Relaxed structures from a DFT study of interstitial K in BN (F-43m)

They can include metastable forms and reference structures, such as a clean host or a free molecule. Learned potentials proposed many of the starting structures, and made any amorphous part.

A periodic cell (B64KN64, charge +1), relaxed in r2SCAN with forces of up to 0.34 eV/Å left:
129
Lattice="-7.2194 0 7.2194 0 7.2194 7.2194 -7.2194 7.2194 0" pbc="T T T"
B -1.803 1.808 0.02
B -3.614 3.615 0.018
B -7.214 7.215 0.018
N -4.851 5.979 1.244
B -3.606 1.809 1.815
B -9.02 7.223 1.816
B -3.688 5.334 1.916
B -5.495 7.142 1.917
N -2.703 2.709 2.728
N -8.121 8.127 2.728
N -4.521 4.449 2.797
N -6.381 6.307 2.797
B -1.766 1.845 3.602
B -7.221 3.608 3.645
B -3.607 3.623 3.635
B -1.807 5.429 3.624
B -7.207 7.223 3.635
B -3.608 7.222 3.639
B -5.401 9.022 3.625
B -5.427 5.402 3.67
N -4.527 2.769 4.487
N -2.7 4.521 4.531
N -8.06 6.303 4.487
N -4.513 6.316 4.543
N -9.946 8.103 4.531
N -6.308 8.129 4.531
N -8.119 9.929 4.528
N -6.322 4.507 4.554
B -7.224 1.805 5.44
B -3.677 2.015 5.38
B -9.024 3.605 5.44
B -5.426 3.634 5.445
B -7.196 5.403 5.445
B -3.604 5.423 5.439
B -8.816 7.153 5.381
B -5.406 7.225 5.439
B -1.802 7.222 5.437
B -7.194 9.037 5.431
B -3.608 9.027 5.437
B -5.414 10.829 5.43
B -9.012 10.854 5.431
B -7.22 12.634 5.429
B -10.524 7.525 5.822
N -9.815 6.248 6.062
N -11.801 8.234 6.061
N -6.312 2.708 6.341
N -8.121 4.517 6.341
N -4.511 4.52 6.339
N -6.309 6.318 6.339
N -2.703 6.321 6.338
N -8.094 8.117 6.327
N -4.508 8.126 6.338
N -6.31 9.932 6.329
N -9.932 9.954 6.328
N -8.116 11.739 6.328
B -7.218 3.611 7.246
B -9.014 5.42 7.237
B -5.411 5.418 7.244
B -7.201 7.225 7.248
B -3.606 7.223 7.238
B -12.629 9.035 7.236
B -5.41 9.029 7.237
B -10.824 10.847 7.247
B -7.22 10.829 7.241
B -9.019 12.638 7.237
B -8.974 9.074 7.298
B -5.475 12.574 7.287
K -10.895 7.154 7.663
N -8.119 2.71 8.139
N -9.954 4.537 8.134
N -6.317 4.512 8.136
N -8.135 6.347 8.13
N -4.51 6.32 8.138
N -13.512 8.095 8.133
N -6.312 8.129 8.142
N -2.703 8.126 8.14
N -11.701 9.913 8.13
N -4.512 9.93 8.143
N -8.068 9.981 8.135
N -9.92 11.736 8.142
N -6.374 11.675 8.145
N -8.118 13.536 8.143
N -9.622 8.426 8.41
B -9.021 3.624 9.037
B -7.228 5.42 9.035
B -5.421 7.218 9.033
B -14.425 9.028 9.038
B -12.629 10.82 9.035
B -10.831 12.627 9.032
B -8.957 7.311 9.107
B -7.203 9.04 9.058
B -10.737 9.091 9.107
B -9.009 10.845 9.057
B -5.431 10.807 9.061
B -7.242 12.617 9.061
N -8.126 4.519 9.936
N -9.942 6.331 9.948
N -6.326 6.315 9.929
N -11.718 8.107 9.948
N -4.515 8.126 9.936
N -13.529 9.923 9.936
N -11.734 11.723 9.929
N -9.923 13.534 9.936
N -8.062 8.134 10.009
N -6.318 9.925 9.957
N -9.915 9.987 10.009
N -8.124 11.731 9.958
B -5.438 5.391 10.809
B -3.643 7.186 10.778
B -5.429 9.03 10.836
B -14.434 10.834 10.837
B -9.019 12.619 10.836
B -7.218 7.223 10.854
B -9.009 9.039 10.883
B -10.825 10.83 10.854
N -6.343 8.121 11.722
N -13.54 11.728 11.739
N -9.927 11.706 11.722
N -11.757 13.511 11.693
N -8.119 6.317 11.752
N -9.922 8.127 11.761
N -11.731 9.93 11.752
N -8.114 9.935 11.772
B -5.481 7.22 12.567
B -10.829 12.567 12.567
N -8.117 8.123 13.559
N -9.926 9.932 13.558
N -11.725 11.745 13.556
N -13.523 13.543 13.556

A periodic cell (B64KN64, charge -1), relaxed in r2SCAN with forces of up to 0.15 eV/Å left:
129
Lattice="-7.2194 0 7.2194 0 7.2194 7.2194 -7.2194 7.2194 0" pbc="T T T"
B -3.608 1.792 1.827
B -0.008 1.805 1.8
B -5.433 3.616 1.829
B -1.813 3.61 1.808
B -3.614 5.411 1.807
B -5.419 7.217 1.799
N -2.705 2.712 2.709
N -4.512 4.519 2.708
N -6.321 6.313 2.698
N -8.132 8.121 2.697
B -5.415 1.807 3.615
B -1.817 1.803 3.605
B -7.223 3.643 3.636
B -3.615 3.609 3.615
B -5.422 5.405 3.605
B -1.81 5.412 3.618
B -10.799 7.22 3.636
B -7.236 7.209 3.589
N -4.506 2.717 4.53
N -6.328 4.51 4.508
N -2.714 4.51 4.516
N -8.147 6.296 4.46
N -4.511 6.308 4.496
N -9.932 8.117 4.508
N -6.319 8.119 4.483
N -8.136 9.935 4.5
B -3.615 1.804 5.416
B -5.418 3.611 5.416
B -1.814 3.612 5.423
B -7.254 5.364 5.365
B -3.613 5.414 5.42
B -0.007 5.409 5.417
B -9.079 7.19 5.365
B -5.405 7.2 5.354
B -1.815 7.216 5.415
B -7.243 9.038 5.351
N -6.369 6.202 6.216
N -8.241 8.073 6.217
N -4.404 8.168 6.215
N -6.276 10.036 6.215
N -6.324 2.708 6.314
N -8.142 4.481 6.305
N -4.519 4.517 6.317
N -9.961 6.301 6.306
N -2.718 6.317 6.321
N -11.739 8.12 6.316
N -9.93 9.924 6.318
N -8.126 11.724 6.321
B -7.602 6.841 6.895
B -5.044 9.399 6.894
B -9.024 1.81 7.214
B -5.421 1.806 7.213
B -10.821 3.623 7.217
B -7.232 3.603 7.216
B -3.615 3.611 7.218
B -12.632 5.417 7.214
B -9.045 5.397 7.217
B -5.442 5.413 7.218
B -1.811 5.412 7.218
B -10.841 7.211 7.214
B -3.617 7.24 7.217
B -0.006 7.216 7.213
K -6.324 8.121 7.196
B -9.03 9.003 7.216
B -7.202 10.826 7.217
N -8.128 2.705 8.122
N -9.932 4.51 8.116
N -6.327 4.506 8.118
N -11.739 6.316 8.121
N -8.163 6.28 8.148
N -4.552 6.35 8.112
N -13.543 8.121 8.115
N -9.934 8.115 8.115
N -2.711 8.127 8.116
N -11.738 9.925 8.114
N -8.095 9.893 8.113
N -4.486 9.96 8.148
N -9.932 11.73 8.113
N -6.317 11.733 8.116
N -8.126 13.535 8.116
B -5.418 3.611 9.018
B -7.213 5.404 9.048
B -3.63 5.428 9.008
B -9.038 7.23 9.048
B -1.816 7.217 9.016
N -6.322 8.121 9.02
B -10.831 9.023 9.015
B -9.016 10.814 9.011
B -7.225 12.628 9.017
B -5.399 7.196 9.262
B -7.246 9.044 9.261
N -8.135 4.502 9.929
N -9.939 6.307 9.928
N -11.734 8.118 9.917
N -13.544 9.928 9.917
N -9.933 9.928 9.91
N -11.733 11.731 9.911
N -8.131 11.731 9.912
N -9.934 13.531 9.91
N -6.319 6.198 10.02
N -8.242 8.123 10.02
N -4.401 8.116 10.02
N -6.327 10.04 10.021
B -7.223 3.615 10.824
B -10.826 7.219 10.823
B -7.229 7.212 10.835
B -12.627 9.034 10.808
B -10.825 10.837 10.795
B -9.04 12.624 10.796
B -9.064 9.022 10.854
B -12.641 12.597 10.855
N -9.931 8.126 11.726
N -6.323 8.121 11.737
N -11.715 9.945 11.68
N -8.134 9.931 11.736
N -13.537 11.731 11.727
N -9.933 11.729 11.714
N -11.729 13.527 11.736
N -8.138 6.304 11.751
B -5.419 7.217 12.626
B -7.226 9.023 12.629
B -10.784 9.05 12.585
B -9.024 10.824 12.629
B -12.612 10.876 12.584
B -10.838 12.638 12.63
N -8.129 8.119 13.534
N -9.902 9.942 13.525
N -11.721 11.759 13.522
N -13.541 13.534 13.533

A periodic cell (B64KN64, net moment 1 μB), relaxed in r2SCAN with forces of up to 0.21 eV/Å left:
129
Lattice="-7.2194 0 7.2194 0 7.2194 7.2194 -7.2194 7.2194 0" pbc="T T T"
B -3.612 3.598 0.014
B -3.61 1.795 1.82
B -5.424 3.609 1.815
B -1.813 3.614 1.844
B -7.239 5.425 1.82
B -3.641 5.392 1.807
B -9.03 7.224 1.829
B -5.42 7.222 1.842
B -7.206 9.047 1.868
N -2.72 2.701 2.728
N -4.524 4.511 2.723
N -6.332 6.314 2.726
N -8.126 8.128 2.739
B -5.424 1.808 3.631
B -7.229 3.609 3.631
B -3.629 3.583 3.628
B -1.763 5.226 3.595
B -9.031 5.415 3.634
B -5.452 5.404 3.629
B -10.838 7.222 3.635
B -7.231 7.22 3.634
B -3.804 7.269 3.592
B -9.033 9.022 3.635
B -5.436 9.038 3.642
B -7.215 10.817 3.643
N -4.523 2.702 4.526
N -6.334 4.509 4.525
N -2.72 4.461 4.524
N -8.13 6.318 4.535
N -4.572 6.313 4.522
N -9.935 8.123 4.536
N -6.327 8.123 4.536
N -8.127 9.923 4.539
B -5.431 0.012 5.437
B -9.021 3.603 5.437
B -5.413 3.622 5.436
B -10.835 5.416 5.437
B -7.228 5.411 5.436
B -0.025 5.417 5.421
B -9.032 7.22 5.436
B -5.437 7.211 5.443
B -10.842 9.025 5.437
B -7.226 9.023 5.438
B -3.615 9.007 5.422
B -9.04 10.815 5.443
B -5.42 10.831 5.441
B -7.156 1.878 5.507
B -3.655 5.38 5.471
K -1.707 7.312 5.865
N -6.248 2.787 6.341
N -8.124 4.512 6.343
N -4.567 4.465 6.332
N -9.935 6.319 6.338
N -6.328 6.313 6.34
N -11.741 8.128 6.343
N -8.129 8.124 6.336
N -4.504 8.094 6.328
N -9.939 9.925 6.34
N -6.323 9.93 6.333
N -8.158 11.748 6.327
N -3.013 6.024 6.596
N -7.747 1.289 6.704
B -9.03 5.413 7.234
B -10.841 7.222 7.236
B -7.217 7.222 7.232
B -9.031 9.036 7.233
B -5.41 9.018 7.23
B -7.234 10.843 7.23
B -5.436 12.639 7.233
B -8.932 1.897 7.339
B -7.203 3.636 7.263
B -5.428 5.404 7.253
B -3.674 7.13 7.297
B -14.357 7.322 7.337
B -12.618 9.05 7.262
B -10.848 10.824 7.253
B -9.121 12.582 7.297
N -9.935 4.513 8.143
N -11.741 6.316 8.143
N -8.121 6.318 8.13
N -9.936 8.133 8.129
N -6.315 8.128 8.129
N -2.697 8.117 8.143
N -8.126 9.939 8.128
N -4.513 9.922 8.131
N -6.331 11.74 8.133
N -8.138 13.557 8.143
N -8.117 2.792 8.234
N -6.317 4.522 8.159
N -4.576 6.31 8.211
N -13.463 8.137 8.232
N -11.732 9.935 8.157
N -9.94 11.68 8.206
B -7.211 5.418 9.037
B -9.006 7.248 8.985
B -10.836 9.041 9.037
B -7.209 9.045 9.015
B -5.424 7.219 9.055
B -12.634 10.837 9.063
B -9.035 10.829 9.054
B -10.847 12.624 9.077
N -8.115 4.467 9.915
N -9.913 6.343 9.9
N -6.299 6.324 9.924
N -11.786 8.137 9.914
N -8.106 8.146 9.895
N -4.52 8.125 9.949
N -6.321 9.933 9.937
N -9.929 9.953 9.924
N -8.129 11.733 9.947
N -13.533 9.94 9.976
N -11.744 11.73 9.972
N -9.935 13.538 9.957
B -7.178 7.22 10.779
B -9.033 9.074 10.779
B -10.831 10.835 10.856
B -12.637 12.641 10.858
B -9.428 6.822 11.315
N -8.055 6.209 11.49
N -10.04 8.195 11.493
N -6.334 8.125 11.757
N -11.735 9.927 11.758
N -8.129 9.917 11.758
N -13.544 11.735 11.759
N -9.93 11.73 11.757
N -11.741 13.541 11.759
N -9.903 9.904 13.552
N -11.739 11.733 13.555
N -13.568 13.569 13.554

A periodic cell (B64KN64, charge +1), relaxed in HSE06:
129
Lattice="-7.2194 0 7.2194 0 7.2194 7.2194 -7.2194 7.2194 0" pbc="T T T"
B -0.017 0.012 0.006
B -7.214 5.39 1.838
B -3.621 5.427 1.809
B -5.397 7.208 1.838
N -1.388 1.383 2.237
N -2.84 2.834 2.68
N -4.498 4.492 2.714
N -6.166 6.159 2.787
K -7.632 7.626 3.208
B -1.97 1.964 3.507
B -3.617 0.011 3.606
B -5.419 1.803 3.62
B -7.211 3.588 3.632
B -3.646 3.64 3.62
B -0.017 3.611 3.606
B -9.004 5.391 3.628
B -1.809 5.414 3.62
B -3.594 7.205 3.632
B -5.398 8.998 3.627
B -5.31 5.305 3.65
B -6.711 6.703 4.128
N -4.507 2.695 4.526
N -2.701 4.502 4.526
N -9.91 8.127 4.477
N -8.133 9.905 4.477
N -6.281 4.45 4.559
N -4.456 6.275 4.559
N -8.054 6.16 4.672
N -6.166 8.048 4.673
B -5.423 0.004 5.42
B -7.223 1.803 5.424
B -0.01 5.417 5.42
B -9.005 7.21 5.444
B -1.809 7.217 5.424
B -10.823 9.018 5.422
B -7.216 8.999 5.444
B -3.622 9.028 5.409
B -9.024 10.817 5.422
B -5.434 10.835 5.409
B -5.39 3.567 5.452
B -7.192 5.304 5.531
B -3.573 5.384 5.452
B -5.31 7.185 5.532
N -6.314 2.695 6.333
N -8.128 4.493 6.342
N -4.493 4.487 6.348
N -9.933 6.328 6.313
N -2.701 6.308 6.333
N -11.736 8.119 6.325
N -8.115 8.109 6.329
N -4.499 8.123 6.341
N -9.919 9.913 6.326
N -6.334 9.927 6.313
N -8.126 11.73 6.325
N -6.282 6.276 6.383
B -7.221 3.64 7.197
B -9.034 5.428 7.221
B -10.837 7.225 7.226
B -7.211 7.205 7.247
B -3.647 7.215 7.196
B -12.641 9.017 7.24
B -9.025 9.019 7.234
B -5.434 9.028 7.221
B -10.82 10.814 7.242
B -7.232 10.83 7.226
B -9.024 12.635 7.24
B -5.434 12.647 7.22
B -5.391 5.385 7.269
N -8.161 2.833 8.002
N -2.838 8.154 8.002
N -6.315 4.502 8.14
N -9.96 4.553 8.1
N -11.747 6.327 8.127
N -8.126 6.316 8.129
N -4.508 6.309 8.14
N -9.93 8.118 8.13
N -6.321 8.12 8.129
N -11.734 9.913 8.141
N -8.124 9.923 8.131
N -4.559 9.954 8.1
N -9.919 11.728 8.141
N -6.333 11.741 8.127
N -8.132 13.577 8.15
N -13.583 8.127 8.15
B -7.335 1.964 8.874
B -1.969 7.329 8.874
B -9.074 3.68 8.989
B -7.223 5.414 9.033
B -9.027 7.218 9.035
B -5.419 7.217 9.034
B -10.828 9.019 9.037
B -7.224 9.021 9.035
B -3.686 9.068 8.988
B -12.64 10.817 9.039
B -9.025 10.821 9.037
B -5.433 10.834 9.028
B -10.822 12.635 9.039
N -8.139 4.52 9.921
N -9.931 6.315 9.934
N -6.323 6.317 9.932
N -11.731 8.108 9.946
N -8.126 8.12 9.934
N -4.525 8.134 9.921
N -13.583 9.905 9.927
N -9.929 9.923 9.936
N -6.321 9.925 9.934
N -11.735 11.73 9.935
N -8.114 11.724 9.945
N -9.91 13.577 9.928
B -5.423 5.417 10.833
B -7.225 7.219 10.838
B -9.026 9.021 10.838
B -10.836 10.83 10.831
N -8.129 6.318 11.737
N -9.931 8.12 11.739
N -6.323 8.123 11.737
N -11.747 9.927 11.726
N -8.126 9.925 11.739
N -13.552 11.733 11.728
N -9.933 11.741 11.727
N -11.739 13.546 11.728
B -9.034 10.835 12.629
B -10.842 12.647 12.628
N -8.14 8.134 13.535
N -9.961 9.954 13.501
N -11.754 11.747 13.526
N -13.552 13.545 13.541
B -9.074 9.068 14.377
B -10.86 10.855 14.421

A periodic cell (B64KN64, net moment 1 μB), relaxed in HSE06 with forces of up to 0.10 eV/Å left:
129
Lattice="-7.2194 0 7.2194 0 7.2194 7.2194 -7.2194 7.2194 0" pbc="T T T"
B -7.221 7.211 0.035
B -7.219 5.402 1.832
B -9.03 7.213 1.832
B -5.426 7.229 1.83
B -7.203 9.006 1.83
B -3.155 4.058 2.438
N -2.627 2.647 2.505
N -4.566 4.586 2.504
N -6.311 6.308 2.733
N -8.124 8.121 2.733
B -2.128 5.085 3.259
B -1.81 1.823 3.612
B -9.027 5.405 3.626
B -5.39 5.402 3.611
B -7.219 7.213 3.633
B -5.411 9.021 3.622
K -3.637 3.578 4.272
N -6.3 4.472 4.52
N -8.122 6.31 4.525
N -4.471 6.304 4.513
N -9.96 8.132 4.52
N -6.316 8.116 4.521
N -8.128 9.961 4.513
N -2.3 4.913 4.731
N -4.906 2.306 4.82
B -7.21 5.402 5.422
B -9.029 7.222 5.422
B -5.405 7.205 5.42
B -7.227 9.026 5.421
B -3.608 9.006 5.419
B -5.426 10.824 5.419
B -5.522 3.503 5.505
B -3.491 5.526 5.474
B -10.928 8.909 5.505
B -8.907 10.941 5.474
N -8.123 4.504 6.328
N -4.492 4.493 6.323
N -9.928 6.309 6.328
N -6.309 6.304 6.315
N -8.128 8.122 6.315
N -4.515 8.107 6.321
N -9.939 9.94 6.322
N -6.325 9.917 6.321
N -6.386 2.682 6.404
N -2.691 6.372 6.41
N -11.749 8.046 6.404
N -8.06 11.741 6.41
B -7.217 3.599 7.239
B -9.008 5.424 7.219
B -5.398 5.4 7.219
B -10.833 7.215 7.239
B -7.219 7.213 7.22
B -9.032 9.034 7.219
B -5.431 9.001 7.212
B -1.806 8.999 7.224
B -10.825 10.826 7.237
B -3.634 10.798 7.191
B -5.433 12.626 7.224
B -3.611 7.22 7.254
B -12.65 9.001 7.273
B -7.212 10.821 7.254
B -9.009 12.643 7.277
N -8.075 2.664 8.082
N -9.954 4.479 8.103
N -6.301 4.506 8.117
N -8.119 6.313 8.12
N -4.517 6.307 8.137
N -11.768 6.357 8.082
N -9.926 8.131 8.117
N -6.326 8.106 8.124
N -2.715 8.098 8.125
N -11.732 9.919 8.14
N -8.126 9.915 8.137
N -4.533 9.899 8.097
N -9.924 11.728 8.149
N -6.334 11.718 8.124
N -13.543 8.108 8.165
N -8.115 13.537 8.168
B -8.84 3.52 8.954
B -7.192 5.412 9.021
B -10.912 5.593 8.954
B -9.02 7.24 9.021
B -5.427 7.203 9.039
B -10.826 9.024 9.036
B -7.229 9.005 9.039
B -3.616 8.981 8.983
B -12.627 10.825 9.036
B -9.025 10.818 9.043
B -5.451 10.816 8.983
B -10.833 12.627 9.044
N -8.053 4.471 9.859
N -6.324 6.301 9.935
N -9.961 6.38 9.859
N -11.731 8.123 9.939
N -8.131 8.108 9.935
N -4.523 8.109 9.936
N -13.528 9.92 9.94
N -9.928 9.919 9.942
N -6.322 9.909 9.936
N -11.732 11.724 9.942
N -8.121 11.721 9.947
N -9.931 13.53 9.947
B -10.808 7.23 10.834
B -3.627 7.214 10.84
B -9.023 9.009 10.843
B -14.422 10.843 10.834
B -10.831 10.82 10.843
B -7.218 10.805 10.84
B -12.642 12.629 10.843
B -7.274 7.158 10.864
B -5.502 8.93 10.87
N -6.398 8.034 11.745
N -9.917 8.114 11.746
N -11.733 9.918 11.743
N -8.123 9.912 11.748
N -13.538 11.734 11.746
N -9.928 11.723 11.745
N -11.74 13.528 11.748
N -8.039 6.393 11.864
B -9.025 10.816 12.642
B -10.835 12.626 12.642
B -8.985 7.221 12.672
B -7.248 8.986 12.666
B -14.43 12.667 12.671
B -12.666 14.404 12.666
N -9.929 9.911 13.54
N -11.741 11.722 13.54
N -8.128 8.123 13.582
N -13.528 13.523 13.582

A periodic cell (B64KN64, charge -1), relaxed in HSE06 with forces of up to 0.31 eV/Å left:
129
Lattice="-7.2194 0 7.2194 0 7.2194 7.2194 -7.2194 7.2194 0" pbc="T T T"
B -7.225 7.206 0.029
B -7.221 5.403 1.825
B -9.029 7.211 1.825
B -5.422 7.226 1.825
B -7.207 9.01 1.825
N -2.593 2.653 2.465
B -3.149 4.064 2.518
N -4.56 4.62 2.463
N -6.313 6.31 2.725
N -8.123 8.119 2.726
B -2.13 5.083 3.323
B -1.8 1.827 3.602
B -7.209 3.593 3.627
B -9.023 5.409 3.624
B -5.386 5.413 3.601
B -10.839 7.223 3.627
B -7.217 7.215 3.626
B -5.411 9.021 3.619
K -3.764 3.456 4.087
N -6.289 4.476 4.52
N -8.118 6.314 4.521
N -4.478 6.301 4.509
N -9.956 8.142 4.52
N -6.315 8.117 4.518
N -8.13 9.954 4.51
N -2.418 4.794 4.752
N -4.924 2.288 4.941
B -9.018 3.6 5.421
B -10.832 5.414 5.421
B -7.2 5.405 5.419
B -9.027 7.231 5.419
B -5.4 7.204 5.416
B -7.228 9.031 5.416
B -3.603 9.006 5.415
B -5.426 10.829 5.415
B -5.512 3.5 5.546
B -3.502 5.465 5.462
B -10.932 8.92 5.546
B -8.967 10.93 5.461
N -8.115 4.511 6.32
N -4.505 4.483 6.336
N -9.921 6.317 6.321
N -6.305 6.308 6.316
N -8.125 8.127 6.317
N -4.511 8.109 6.317
N -9.949 9.927 6.335
N -6.323 9.921 6.317
N -6.405 2.689 6.429
N -2.701 6.356 6.397
N -11.743 8.027 6.429
N -8.075 11.731 6.397
B -7.223 3.605 7.249
B -9.001 5.43 7.207
B -5.398 5.399 7.226
B -10.828 7.209 7.248
B -7.214 7.218 7.223
B -3.604 7.212 7.243
B -9.033 9.034 7.225
B -5.424 9.008 7.208
B -1.8 8.998 7.219
B -10.83 10.821 7.239
B -7.22 10.828 7.243
B -5.433 12.631 7.219
B -12.656 8.995 7.281
B -9.015 12.636 7.258
N -8.075 2.673 8.081
N -9.927 4.505 8.07
N -6.303 4.512 8.128
N -8.112 6.321 8.122
N -4.513 6.311 8.141
N -11.759 6.357 8.08
N -9.92 8.129 8.128
N -6.316 8.116 8.127
N -2.713 8.096 8.118
N -11.736 9.916 8.147
N -8.12 9.919 8.141
N -4.524 9.908 8.091
N -9.926 11.726 8.149
N -6.336 11.719 8.118
N -13.547 8.104 8.166
N -8.119 13.533 8.161
B -8.85 3.555 8.933
B -10.877 5.583 8.933
B -7.192 5.421 9.035
B -9.011 7.241 9.036
B -5.418 7.216 9.047
B -10.826 9.022 9.039
B -7.216 9.014 9.048
B -3.603 8.991 8.975
B -12.63 10.825 9.04
B -9.024 10.82 9.043
B -5.441 10.828 8.974
B -10.83 12.628 9.043
N -8.053 4.479 9.869
N -6.313 6.312 9.938
N -9.953 6.38 9.869
N -11.732 8.122 9.939
N -8.12 8.12 9.939
N -13.53 9.919 9.94
N -9.925 9.921 9.943
N -11.73 11.726 9.943
N -8.119 11.723 9.946
N -9.928 13.533 9.947
N -4.509 8.129 9.953
N -6.302 9.923 9.953
B -7.21 3.626 10.834
B -10.806 7.223 10.834
B -9.019 9.009 10.845
B -10.829 10.822 10.841
B -12.643 12.633 10.844
B -7.262 7.17 10.884
B -5.495 8.937 10.932
N -6.391 8.041 11.744
N -9.917 8.114 11.742
N -11.731 9.92 11.741
N -8.118 9.915 11.749
N -13.538 11.734 11.742
N -9.925 11.726 11.743
N -11.737 13.532 11.75
N -8.04 6.392 11.829
B -7.24 5.449 12.646
B -8.983 7.193 12.647
B -7.247 8.986 12.675
B -12.666 14.405 12.675
N -9.923 9.913 13.536
N -11.738 11.728 13.536
N -8.132 8.116 13.577
N -13.536 13.519 13.577
B -10.838 10.812 14.406

A periodic cell (B64KN64, charge -2, net moment 1 μB), relaxed in HSE06 with forces of up to 0.17 eV/Å left:
129
Lattice="-7.2194 0 7.2194 0 7.2194 7.2194 -7.2194 7.2194 0" pbc="T T T"
B -1.8 1.81 0.025
B -3.613 3.62 0.026
B -7.209 7.216 0.026
B -5.451 5.379 0.093
B -5.428 3.601 1.845
B -7.228 5.401 1.846
B -3.676 5.377 1.877
B -5.452 7.153 1.877
N -2.703 2.768 2.658
N -8.062 8.126 2.658
N -4.517 4.46 2.79
N -6.37 6.312 2.79
B -1.749 1.861 3.438
B -5.426 1.806 3.634
B -7.22 3.609 3.645
B -3.617 3.602 3.645
B -9.024 5.404 3.634
B -1.814 5.418 3.64
B -7.228 7.213 3.645
B -3.613 7.216 3.638
B -5.412 9.016 3.64
B -7.22 10.829 3.644
B -5.429 5.401 3.653
N -9.913 8.138 3.898
N -4.525 2.748 4.517
N -6.32 4.509 4.546
N -2.712 4.508 4.545
N -8.081 6.304 4.517
N -4.518 6.312 4.547
N -6.321 8.118 4.545
N -8.146 9.903 4.531
B -9.988 8.06 5.179
B -5.462 0.078 5.432
B -7.227 1.82 5.443
B -9.01 3.602 5.443
B -5.436 3.623 5.444
B -10.75 5.367 5.433
B -7.206 5.393 5.444
B -3.617 5.41 5.446
B -5.42 7.213 5.447
B -1.804 7.218 5.445
B -3.611 9.026 5.444
B -7.228 9 5.456
B -9.048 10.82 5.456
B -5.412 10.832 5.454
B -7.217 12.637 5.454
B -3.813 1.945 5.618
B -8.884 7.016 5.619
N -9.657 5.951 6.182
N -12.097 8.391 6.182
N -2.71 6.313 6.344
N -4.516 8.12 6.344
N -6.325 9.923 6.34
N -8.126 11.723 6.34
N -6.375 2.768 6.361
N -8.061 4.453 6.362
N -4.519 4.518 6.352
N -6.312 6.31 6.352
N -8.064 8.105 6.424
N -9.944 9.984 6.423
B -7.215 3.614 7.249
B -3.614 7.215 7.243
B -5.425 9.026 7.244
B -9.023 12.624 7.244
B -5.506 1.85 7.25
B -8.978 5.323 7.25
B -5.419 5.41 7.25
K -10.839 7.207 7.254
B -7.203 7.212 7.286
B -8.986 9.063 7.348
B -10.836 10.846 7.286
B -7.224 10.824 7.259
N -8.117 2.712 8.144
N -4.518 6.311 8.138
N -2.709 8.121 8.136
N -4.524 9.93 8.134
N -6.367 11.682 8.15
N -8.118 13.524 8.134
N -9.937 4.506 8.152
N -6.313 4.515 8.165
N -8.111 6.314 8.173
N -13.544 8.112 8.153
N -6.316 8.122 8.156
N -11.735 9.938 8.172
N -8.074 9.974 8.168
N -9.926 11.732 8.155
N -11.999 6.05 8.418
N -9.675 8.373 8.418
B -9.032 3.64 9.025
B -5.441 7.22 9.031
B -14.41 9.016 9.025
B -3.625 9.041 9.017
B -10.828 12.608 9.031
B -9.008 14.424 9.017
B -7.217 5.419 9.067
B -8.992 7.274 9.1
B -7.212 9.033 9.074
B -10.774 9.057 9.1
B -12.629 10.831 9.067
B -9.016 10.837 9.074
N -4.57 8.122 9.879
N -9.926 13.48 9.879
N -8.123 4.516 9.96
N -9.939 6.321 9.963
N -6.312 6.317 9.963
N -11.728 8.109 9.964
N -8.078 8.121 10.009
N -13.534 9.926 9.96
N -6.318 9.928 9.962
N -9.928 9.971 10.009
N -11.732 11.737 9.962
N -8.121 11.731 9.962
B -3.654 7.176 10.668
B -7.219 7.226 10.865
B -9.017 9.032 10.874
B -10.823 10.83 10.865
B -12.618 12.65 10.872
N -6.362 8.124 11.717
N -9.925 11.687 11.717
N -8.125 6.313 11.765
N -9.927 8.121 11.767
N -11.735 9.924 11.765
N -8.121 9.927 11.764
N -13.532 11.737 11.767
N -11.688 13.58 11.761
N -8.123 8.123 13.562
N -9.926 9.925 13.563
N -11.729 11.729 13.57
N -13.539 13.539 13.57
